Ba<sub>2</sub>Zn<sub>2</sub>SiPb (Amm2) by r2SCAN -> b-axis lattice constant 4.569 Å, lattice parameter c 7.920 Å, crystallographic density D<sub>x</sub> 5.902 g/cm^3, ⟨d<sub>NN</sub>⟩ 2.939 Å, mean bond length at the Si site for 3-fold coordination 2.639 Å
orthorhombic InS (Pnnm) by PBEsol -> b-axis lattice constant 10.67 Å, lattice parameter c 3.947 Å, crystallographic density D<sub>x</sub> 5.307 g/cm^3, ⟨d<sub>NN</sub>⟩ 2.514 Å; vs experiment: a = 4.443, b = 10.642, c = 3.94 Å (diffraction, on the paper's own axes), density = 5.18 g/cm³
HOF (P2<sub>1</sub>2<sub>1</sub>2<sub>1</sub>) by HSE06+D3 -> b-axis lattice constant 4.802 Å, crystallographic density D<sub>x</sub> 1.984 g/cm^3, ⟨d<sub>NN</sub>⟩ 1.134 Å
KAuO<sub>2</sub> (C2/m) by HSE06 (remark: doubtful: two programs disagree under PBEsol) -> b-axis lattice constant 3.051 Å